Calculations on cubic Zr₁₁Os₄ (Fm3̄m, #225) with r2SCAN yield a formation energy of -0.3 eV/atom.
With r²SCAN+rVV10, we obtain for Cd3N2 (Ia-3) (no spin) a formation energy of 0.4 eV/atom. When Cd3N2 (Sc2O3 type, Ia-3) is measured, the formation enthalpy is 38.6 kcal/mol, or 0.335 eV/atom (298 K).
Calculations on triclinic NaTbSi₂O₆ (P1̄, #2) with r2SCAN yield a formation energy of -3.2 eV/atom.
Calculations on orthorhombic NdHf₄N₆ (Cmcm, #63) with r2SCAN yield a formation energy of -1.9 eV/atom.
Calculations on cubic carbon (C) (Fd3̄m, #227) with r2SCAN yield a formation energy of 0.1 eV/atom. In the lab, C (Fd-3m) shows a formation enthalpy of 1.895 kJ/mol (diamond, 298 K).
Calculations on monoclinic ScIr₃₂In₁₅B₃₂ (C2/m, #12) with r2SCAN yield a formation energy of -0.3 eV/atom.
Calculations on Hf6NiSb2 (P-62m) with r2SCAN yield a formation energy of -0.6 eV/atom.
Calculations on tetragonal In₅Bi₂Sb (I4/mcm, #140) (spin-restricted) with r²SCAN+rVV10 yield a formation energy of 0.0 eV/atom.
Calculations on pyrite-type zinc diselenide (Pa3̄, #205) with HSE06 yield a formation energy of -0.4 eV/atom.
Calculations on orthorhombic V₂SiO₄ (Pnma, #62) with r²SCAN+U yield a formation energy of -2.6 eV/atom.
With r²SCAN+rVV10, we obtain for orthorhombic Ho₃SnSe₂ (Immm, #71) a formation energy of -1.7 eV/atom.
With r2SCAN, we obtain for tetragonal Zr₂Ga (I4/mcm, #140) a formation energy of -0.5 eV/atom. In the lab, Zr2Ga (I4/mcm) shows a formation enthalpy of -160 kJ/mol, or -0.553 eV per atom (give or take 0.022, by direct synthesis calorimetry).
With r2SCAN, we obtain for tetragonal CeTc₄P₂ (P4₂/mnm, #136) a formation energy of -0.8 eV/atom.
With PBEsol, we obtain for trigonal ScTi₂N₃ (P3̄m1, #164) a formation energy of -2.0 eV/atom.
Calculations on Pd4Cu3Si (Fmmm) (no spin) with r2SCAN yield a formation energy of -0.3 eV/atom.
With r2SCAN, we obtain for tetragonal lithium chromium titanium oxide (LiCrTiO₄) (P4₃22, #95) a formation energy of -2.8 eV/atom.
Calculations on trigonal CaMnTeO₆ (P312, #149) with r²SCAN+U yield a formation energy of -2.1 eV/atom.
With r2SCAN, we obtain for CaCe2B2N4 (Immm) a formation energy of -1.5 eV/atom.
With r2SCAN, we obtain for monoclinic Y₁₅Ge₁₆VO₅₆ (Cm, #8) a formation energy of -2.8 eV/atom.
Calculations on triclinic Bi₂₄NbSb₇S₄₈ (P1, #1) with r²SCAN+rVV10 yield a formation energy of -0.4 eV/atom.
Calculations on tetragonal NdCuOTe (P4/nmm, #129) with r²SCAN+rVV10 yield a formation energy of -2.0 eV/atom.
Calculations on Nb3Ir5 (Cmmm) with r2SCAN yield a formation energy of -0.6 eV/atom.
With PBEsol, we obtain for tetragonal Ag₁₆Ga₈Al₇SbTe₃₂ (I4̄, #82) a formation energy of -0.2 eV/atom.
Calculations on monoclinic Hf₆C₅Cl (C2/m, #12) with r2SCAN yield a formation energy of -1.0 eV/atom.